First-principles data

With GW (G0W0 from PBE), we obtain for 2H-SnS2 [P-3m1] (-2.4% biaxial strain in the (0001) plane) a computed smallest direct gap of 2.734 eV. When unstrained SnS2 (P-3m1) is measured, the smallest direct gap is 2.88 eV (optical measurement).